DFT results

compound & symmetry & system & measured & method & remark & result \\
\hline
Pd$_{6}$ZnBi & P4/mmm, tetragonal & Mg$_{\mathrm{Bi}}$ defect, 1 out of 4 & - & DFT (r2SCAN) & - & a-axis lattice constant 3.989 Å; lattice parameter c 7.850 Å; doped-site bond distance d$_{avg}$, averaged over the 12 nearest neighbours 2.820 Å; change in cell volume per atom -1.512 % \\
4H-Ag & P63/mmc & - & a = 2.886, c = 10 Å (diffraction); Ag (phase not stated): density = 10.5 g/cm³ (293 K, cubic) & DFT (r2SCAN) & - & a-axis lattice constant 2.910 Å; lattice parameter c 9.445 Å; ρ 10.35 g/cm3; average nearest-neighbor distance 2.898 Å; shortest interatomic contact 2.898 Å \\
Nb$_{2}$Pt$_{9}$Au & P4/mmm, tetragonal & - & - & DFT (r2SCAN) & - & a-axis lattice constant 3.982 Å; lattice parameter c 11.90 Å \\
Ba3CaSn2O9 & P-3m1 & - & - & DFT (r2SCAN) & - & a-axis lattice constant 5.964 Å; lattice parameter c 7.407 Å \\
AuCuF$_{6}$ & P2$_{1}$/c, monoclinic & - & - & DFT (PBEsol) & - & a-axis lattice constant 5.375 Å; unit cell dimension b 5.504 Å; lattice parameter c 9.382 Å; ρ 5.466 g/cm3; average nearest-neighbor distance 1.951 Å; β (conventional cell) 124.9 ° \\
In13Bi3 & Amm2 & - & - & DFT (PBEsol) & - & a-axis lattice constant 9.458 Å; unit cell dimension b 9.074 Å; lattice parameter c 10.02 Å \\
Rb2PtTe2 & Immm & - & - & DFT (r2SCAN) & - & a-axis lattice constant 4.018 Å; unit cell dimension b 8.178 Å; lattice parameter c 10.77 Å; ρ 5.830 g/cm3; average nearest-neighbor distance 3.055 Å; shortest interatomic contact 2.661 Å \\
CsC2O2 & C2/m & - & a = 11.177, b = 7.045, c = 4.742 Å (295 K, X-ray powder diffraction, on the paper's own axes) & DFT (r2SCAN) & - & a-axis lattice constant 11.12 Å; unit cell dimension b 7.018 Å; lattice parameter c 4.836 Å \\
Y$_{6}$RuRh$_{5}$ & Cmmm, orthorhombic & - & - & DFT (r2SCAN) & - & a-axis lattice constant 4.827 Å; unit cell dimension b 14.48 Å; lattice parameter c 6.812 Å; ρ 8.013 g/cm3; average nearest-neighbor distance 2.947 Å; shortest interatomic contact 2.941 Å \\
Hf$_{3}$S$_{4}$Te$_{2}$ & C2/m, monoclinic & Bi$_{\mathrm{Hf}}$ defect (5-fold site), 1 out of 9 & - & r2SCAN+D3(BJ) & - & a-axis lattice constant 14.96 Å; unit cell dimension b 3.742 Å; lattice parameter c 9.055 Å; doped-site bond distance d$_{avg}$, averaged over the 5 nearest neighbours 2.761 Å; change in cell volume per atom 1.949 % \\
V$_{5}$S$_{8}$ & C2/m, monoclinic & Sc$_{\mathrm{V}}$ defect (site 1 of 3), 1 out of 10 & - & DFT (PBEsol) & - & a-axis lattice constant 11.13 Å; unit cell dimension b 6.523 Å; lattice parameter c 7.893 Å; doped-site bond distance d$_{avg}$, averaged over the 6 nearest neighbours 2.499 Å; change in cell volume per atom 4.379 % \\
LaYBi$_{2}$ & R$\bar{3}$m, rhombohedral & - & - & DFT (r2SCAN) & - & a-axis lattice constant 4.596 Å; lattice parameter c 22.44 Å \\
Be2Zn5S4Se3 & R3m & Sb substituting for Se (site 1 of 3), 1 in 9 & - & DFT (r2SCAN) & - & a-axis lattice constant 3.795 Å; lattice parameter c 66.03 Å; doped-site bond distance d$_{avg}$, averaged over the 4 nearest neighbours 2.477 Å; change in cell volume per atom 1.129 % \\
KPtF6 & R-3 & - & a = 7.45 Å (powder XRD) & DFT (r2SCAN) & - & a-axis lattice constant 7.344 Å; lattice parameter c 7.255 Å; ρ 5.119 g/cm3; average nearest-neighbor distance 2.021 Å; shortest interatomic contact 1.909 Å \\
FeCo4Pt5 & Pmmm & - & - & DFT (r2SCAN) & - & a-axis lattice constant 2.692 Å; unit cell dimension b 3.719 Å; lattice parameter c 13.46 Å; ρ 15.61 g/cm3; average nearest-neighbor distance 2.650 Å; shortest interatomic contact 2.629 Å \\
Na$_{2}$TeO$_{3}$ & P2$_{1}$/c, monoclinic & - & - & hybrid DFT (HSE06) & - & a-axis lattice constant 4.960 Å; unit cell dimension b 10.30 Å; lattice parameter c 6.885 Å \\
Sc$_{8}$BiSb$_{5}$ & I$\bar{4}$, tetragonal & Sn$_{\mathrm{Sb}}$ defect (site 1 of 2), 1 out of 10 & - & DFT (r2SCAN) & - & a-axis lattice constant 8.754 Å; lattice parameter c 8.697 Å; doped-site bond distance d$_{avg}$, averaged over the 8 nearest neighbours 3.013 Å; change in cell volume per atom 0.166 % \\
ordered Sc$_{0.5}$Al$_{0.5}$N & P3m1, trigonal & Sn$_{\mathrm{Al}}$ defect (site 1 of 2), 1 out of 8 & - & DFT (r2SCAN) & - & a-axis lattice constant 3.323 Å; lattice parameter c 10.63 Å; doped-site bond distance d$_{avg}$, averaged over the 4 nearest neighbours 2.104 Å; change in cell volume per atom 2.562 % \\
CdSn6ZnO8 & Pm & - & - & r2SCAN+D3(BJ) & - & a-axis lattice constant 4.684 Å; unit cell dimension b 3.340 Å; lattice parameter c 16.20 Å \\
Mo$_{3}$Te$_{4}$ & R$\bar{3}$, rhombohedral & vanadium atom occupying a molybdenum lattice site, 1 out of 12 & - & DFT (r2SCAN) & - & a-axis lattice constant 10.40 Å; lattice parameter c 11.86 Å; doped-site bond distance d$_{avg}$, averaged over the 9 nearest neighbours 2.743 Å; change in cell volume per atom -1.111 % \\
Bi2Sb2S3Te3 & P2/m & - & - & HSE06+D3 & - & a-axis lattice constant 7.045 Å; unit cell dimension b 4.123 Å; lattice parameter c 10.38 Å; ρ 6.351 g/cm3; average nearest-neighbor distance 2.762 Å; β (conventional cell) 98.45 ° \\
LaYAuZn & F$\bar{4}$3m, cubic & - & - & DFT (r2SCAN) & - & a-axis lattice constant 7.364 Å \\
Hf$_{2}$SnS$_{4}$Se$_{2}$ & P3m1, trigonal & - & - & r2SCAN+D3(BJ) & - & a-axis lattice constant 3.686 Å; lattice parameter c 18.06 Å \\
RhBr$_{3}$ & C2/m, monoclinic & - & a = 6.27, b = 10.85, c = 6.35 Å (cell quoted from ICSD 28245, on the paper's own axes), density = 5.56 g/cm³ (monoclinic) & HSE06+D3 & - & a-axis lattice constant 6.303 Å; unit cell dimension b 10.93 Å; lattice parameter c 6.521 Å; ρ 5.313 g/cm3; average nearest-neighbor distance 2.473 Å; β (conventional cell) 107.5 ° \\
Al$_{6}$C$_{3}$N$_{2}$ & R$\bar{3}$m, rhombohedral & Cu$_{\mathrm{Al}}$ defect (next to 3 C), doped with 16.7% copper & - & DFT (r2SCAN) & - & a-axis lattice constant 3.192 Å; lattice parameter c 41.56 Å; doped-site bond distance d$_{avg}$, averaged over the 3 nearest neighbours 1.952 Å; change in cell volume per atom -0.845 % \\
InAl$_{2}$BN$_{4}$ & P$\bar{4}$2m, tetragonal & - & - & DFT (r2SCAN) & - & a-axis lattice constant 4.380 Å; lattice parameter c 4.273 Å \\
Pt$_{2}$In$_{3}$ & P$\bar{3}$m1, trigonal & Pb$_{\mathrm{In}}$ defect (6-fold site), 1 out of 18 & - & DFT (r2SCAN) & - & a-axis lattice constant 4.582 Å; lattice parameter c 5.592 Å; doped-site bond distance d$_{avg}$, averaged over the 6 nearest neighbours 2.865 Å; change in cell volume per atom 1.087 % \\
Cu$_{2}$HgGeS$_{3}$Se & Cm, monoclinic & Ga$_{\mathrm{Hg}}$ defect, 1 out of 4 & - & DFT (r2SCAN) & - & a-axis lattice constant 7.859 Å; unit cell dimension b 7.832 Å; lattice parameter c 6.613 Å; doped-site bond distance d$_{avg}$, averaged over the 4 nearest neighbours 2.384 Å; change in cell volume per atom -0.633 % \\
Sr$_{2}$PtCd$_{3}$Al$_{4}$ & P$\bar{4}$m2, tetragonal & - & - & DFT (r2SCAN) & doubtful: the k-mesh, or the interpolation on it, may be too coarse & a-axis lattice constant 4.523 Å; lattice parameter c 11.19 Å \\
ordered HgGeP1.5As0.5 & #5 & selenium replacing phosphorus (SeP) (site 2 of 2), 1-in-12 replacement & - & DFT (r2SCAN) & - & a-axis lattice constant 12.45 Å; unit cell dimension b 5.822 Å; lattice parameter c 5.849 Å; doped-site bond distance d$_{avg}$, averaged over the 4 nearest neighbours 2.698 Å; change in cell volume per atom 2.242 % \\
Si$_{2}$CGe & Cm, monoclinic & - & - & DFT (r2SCAN) & - & a-axis lattice constant 5.993 Å; unit cell dimension b 3.460 Å; lattice parameter c 23.55 Å \\
MgAg$_{2}$SnS$_{4}$ & P$\bar{4}$2m, tetragonal & Zn$_{\mathrm{Ag}}$ defect, 1 out of 8 & - & DFT (r2SCAN) & - & a-axis lattice constant 5.696 Å; lattice parameter c 5.858 Å; doped-site bond distance d$_{avg}$, averaged over the 4 nearest neighbours 2.358 Å; change in cell volume per atom -0.454 % \\